Computed values

Q: What does SCAN give for Ag$_{2}$GeMgS$_{4}$ [#121]?
A: The mean atomic volume is 22.2 Å^3/atom.

Q: What does Stillinger-Weber (force field) give for CdZn3SSe3 [P3m1] (remark: without LO-TO splitting)?
A: The top zone-centre optical mode is 429 1/cm.

Task: estimate the DFT-LDA result for Ga$_{2}$N$_{4}$SiZn [#121].
Answer: formation enthalpy -1.13 eV per atom

Task: estimate the r2SCAN+rVV10 result for S$_{2}$Zr [#36].
Answer: calculated band-gap energy 1.29 eV
When S2Zr (1T, P-3m1) is measured, the band gap is 1.7 eV.